According to HSEsol, the (11-20) surface of ScCuS2 (P3m1) (9.3 Å film) has a calculated minimum direct band gap of 2.158 eV. When bulk ScCuS2 (P3m1) is measured, the smallest direct gap is 2.3 eV (optical absorption).
According to DFT (PBE), the (11-20) facet of SiPb (No. 186) (8.8 Å thick) has a calculated minimum direct band gap of 0.611 eV.
At the HSE06@PBE level, a sheet of Mg3ICl5 (No. 157) (2-layer stack) shows a calculated minimum direct band gap of 6.011 eV.
According to SCAN, GeSb2SeTe3 (No. 160) has a calculated minimum direct band gap of 0.423 eV.
According to LDA (VWN), a sheet of epsilon-InSe (3-layer stack) has a calculated minimum direct band gap of 0.679 eV. In the lab, InSe (P-6m2) shows an optical gap of 1.9 eV (film, 2 layers, 300 K, photoluminescence).
At the PBE0@PBE level, a sheet of CdCl2 (No. 166) (3-layer stack) shows a calculated minimum direct band gap of 5.725 eV. Measurements on bulk CdCl2 (R-3m) find a band gap of 6.4 eV (single crystal, near-normal-incidence reflectance).
At the DFT-LDA level, Nb3Br8 (R-3m) (remark: doubtful: the gap is so narrow that the bands may be crossed or inverted) shows a calculated minimum direct band gap of 0.054 eV. Experimentally, it has an optical gap of 0.37 eV (layer-dimerized low-temperature phase, single crystal, FTIR transmission spectroscopy).
According to DFT (PBEsol), a (110) film of SnZnSb2 (~9 Å thick) (remark: doubtful: the gap is so narrow that the bands may be crossed or inverted) has a calculated minimum direct band gap of 0.588 eV.
According to DFT (PBE), the (11-20) facet of PbSn2SeTe2 (No. 156) (6.6 Å thick) has a calculated minimum direct band gap of 0.601 eV.
At the DFT (PBEsol) level, the (0 1 0) facet of Ge7C (No. 8) (3.8 Å thick) shows a calculated minimum direct band gap of 0.766 eV.
According to r2SCAN meta-GGA, the (0 1 0) facet of SiSn (No. 8) (d_slab = 6.3 Å, hydrogen termination) has a calculated minimum direct band gap of 1.467 eV.
At the DFT (PBE) level, alpha-CsCl shows a calculated minimum direct band gap of 5.366 eV. Experiment gives it a band gap of 8.1 eV.
According to r2SCAN+rVV10, the (11-20) surface of Al2NP (P3m1) (10.5 Å film) has a calculated minimum direct band gap of 1.363 eV.
According to DFT-LDA, the (11-20) facet of HfBaO2 (No. 160) (5.5 Å thick) (remark: doubtful: the gap is so narrow that the bands may be crossed or inverted) has a calculated minimum direct band gap of 0.113 eV.
According to HSE06@PBE, the (1 1 0) facet of zircon-type HfSiO4 (7.0 Å thick) has a calculated minimum direct band gap of 5.992 eV.
According to PBE0@PBE, LaYO3 (P21/m) has a calculated minimum direct band gap of 6.705 eV.
At the HSE06+D3(BJ)-ATM level, chalcopyrite AgGaS2 (I-42d) shows a calculated minimum direct band gap of 2.063 eV. Experiment gives AgGaS2 (I-42d) a band gap of 2.7 eV (300 K, thermal gap).
At the DFT (PBEsol) level, the (10-10) facet of Al2ScGa3N6 (No. 157) (9.8 Å thick) shows a calculated minimum direct band gap of 2.211 eV.
According to DFT (PBE), the (1 1 0) facet of Pb5Se4Te (No. 12) (8.2 Å thick) has a calculated minimum direct band gap of 0.982 eV.
According to HSE06 hybrid DFT, Sr2NF (R-3m) has a calculated minimum direct band gap of 2.600 eV.
According to HSE06@PBE, the (10-10) facet of Zn2MgCd3O6 (No. 157) (5.1 Å thick) has a calculated minimum direct band gap of 2.786 eV.
At the r2SCAN meta-GGA level, the (10-10) facet of AlGaCu2O4 (No. 164) (5.0 Å thick) shows a calculated minimum direct band gap of 2.065 eV.
At the HSE06@PBE level, the (1 0 0) facet of stishovite (SiO2) (6.3 Å thick) shows a calculated minimum direct band gap of 6.674 eV. Experimentally, bulk SiO2 (P42/mnm) has an optical gap of 8.75 eV (single crystal, 290 K, optical absorption threshold).
According to HSE06@PBE, c-BN has a calculated minimum direct band gap of 10.56 eV. In the lab, BN (hexagonal (layered), P63/mmc) shows a smallest direct gap of 6.42 eV (film, 300 K, photocurrent excitation spectroscopy).